Computed values

Calculations on SiO2 (space group P6222) with HSE06 hybrid DFT yield a calculated energy gap of 7.3 eV. When SiO2 (phase not stated) is measured, the band gap is 9.0 eV (indirect).

With DFT (PBE), we obtain for ferroelectric LiTaO3 an atomic volume of 11 Å³ per atom. Experimentally, it has a volume of 10.57 Å³/atom (293 K, diffraction).

Calculations on NaMgAs (space group P4/nmm) (-0.75% uniaxial strain along [001]) with HSE06@PBE yield a calculated direct band gap of 1.675 eV.

With rVV10, we obtain for Sn3BrI5 (space group P3m1) (on the lattice of Ge3BrI5) a Hill shear modulus of 10.64 GPa, a Young's modulus (Voigt–Reuss–Hill average) of 28.88 GPa, a single-crystal elastic constant C11 of 41.90 GPa, a single-crystal elastic constant C12 of 26.82 GPa and a single-crystal elastic constant C13 of 28.92 GPa.

With PBE+D3(BJ), we obtain for TiSnNbS6 (space group P3m1) (+1% uniaxial strain along [11-20]) a cell parameter a of 3.462 Å, a c of 17.02 Å, a ρ_calc of 4.222 g/cc, a mean nearest-neighbour distance of 2.482 Å, a minimum distance from Sn to its nearest neighbors of 2.525 Å and a longest center-to-vertex distance in the Sn coordination polyhedron of 2.536 Å.

Calculations on InS (space group Fm-3m) (on the lattice of GdS) with r2SCAN meta-GGA yield a DOS within ~0.4 eV of EF of 0.403 states/eV per atom.

Calculations on W2MoGe3Si3 (space group Cm) (-0.75% uniaxial strain along [001]) with SevenNet-0 (machine-learned potential) yield a strain energy per atom of 0.388 meV/atom and a longitudinal stress in uniaxial tension (+) or compression (−) of -1.171 GPa.

Calculations on Sc4Mn7Al (space group P-3m1) (-2% uniaxial strain along [11-20]) with DFT (PBEsol) yield a DOS within ~0.4 eV of EF of 1.102 states/eV per atom, a strain energy per atom of 2.624 meV/atom and a longitudinal stress in uniaxial tension (+) or compression (−) of -3.067 GPa.

With DFT (PBEsol), we obtain for TiAl (space group P-6m2) (-3% biaxial strain in the (0001) plane, other dimensions held) (remark: doubtful) a strain energy per atom of 25.24 meV/atom.

Calculations on SnSi5C6 (space group R3) (-1.6% biaxial strain in the (0001) plane) with GFN1-xTB (tight binding) yield a directionally averaged hole effective mass (harmonic mean) of 1.032 m_e, a strain energy per atom of 8.730 meV/atom and a mean in-plane stress σ∥ (positive = tensile) of -7.753 GPa.

With PET-MAD-S 1.6 (machine-learned potential), we obtain for WMo2Si6 (space group C222) (+1% uniaxial strain along [100]) a strain energy per atom of 1.431 meV/atom and a longitudinal stress in uniaxial tension (+) or compression (−) of 3.401 GPa.

With LDA (VWN), we obtain for Bi2TeI (space group R-3m) (-2.4% biaxial strain in the (0001) plane) a calculated energy gap of 0.0 eV.